Task: estimate the vdW-DF-cx result for a neutral B interstitial in pyrite-type SiP2 (Pa-3) (24-atom cell).
Answer: density of states within about 0.4 eV of the Fermi energy 0.104 states/eV per atom

Q: What does revPBE give for scheelite zirconium orthogermanate?
A: The calculated E_g is 3.51 eV.

Q: What does DFT (PBE) give for Ga5P3As2(100) (I-4m2) (thickness t = 4.0 Å)?
A: The γ_surf is 0.50 J m⁻².

Task: estimate the DFT (PBEsol) result for CsZrBr3(10-10) (P63/mmc) (thickness t = 6.9 Å).
Answer: work function Φ 2.58 eV

Q: What does DFT (PBEsol) give for pyrite-type stannic oxide(001) (thickness t = 7.7 Å)?
A: The avg. NN distance r_NN is 2.018 angstrom, the vertical distance between the film's topmost and bottommost nuclei is 6.841 angstrom and the shortest interatomic distance is 1.976 angstrom.

Q: What does DFT (PBE) give for Li2TaNbO6 (R-3)?
A: The lowest optical phonon frequency at Γ (imaginary shown as negative) is -120.8 1/cm, the one-third of the trace of the high-frequency dielectric tensor is 5.865, the polarization-averaged long-wavelength refractive index is 2.422 and the birefringence n_∥ − n_⊥ relative to the optic axis is 0.109.

Task: estimate the SevenNet-0 (machine-learned potential) result for I on the Se site (ISe) in Pb2SSe (R-3m) (1 out of 7).
Answer: substitution energy E_sub -0.10 eV

Experimentally, Al4C3 (R-3m) has a formation enthalpy of -209 kJ/mol (298 K).
Q: What does rev-vdW-DF2 give for rhombohedral aluminium carbide (remark: doubtful: it includes the strain energy of another functional's geometry)?
A: The formation energy from the elements is -0.20 eV atom⁻¹.

In the lab, TiO2 (P42/mnm) shows a volume of 10.41 Å³/atom (diffraction).
Task: estimate the DFT-LDA result for titania (TiO2) (P3221).
Answer: volume 19.1 Å³/atom

Q: What does DFT (PBE) give for the (11-20) surface of α-LiAlO2 (R-3m) (9.8 Å film)?
A: The γ_surf is 1.99 J m⁻².

Task: estimate the rev-vdW-DF2 result for a 2D sheet of CdNiTiTe4 (R3m) (1L nanosheet).
Answer: avg. NN distance r_NN 2.744 angstrom, vertical distance between the top and bottom atoms 10.72 angstrom and lattice constant a 3.783 angstrom

Task: estimate the GFN1-xTB (tight binding) result for zinc-blende SiGe.
Answer: Hill shear modulus 39.29 GPa, VRH-averaged elastic modulus E 100.6 GPa, ΔH_mix from the Fd-3m end members Si and Ge -50.24 meV/atom, Poisson's ratio (Hill) 0.281, longitudinal sound speed in the polycrystalline material 5.970 km/s and transverse acoustic velocity v_T in polycrystalline form 3.297 km/s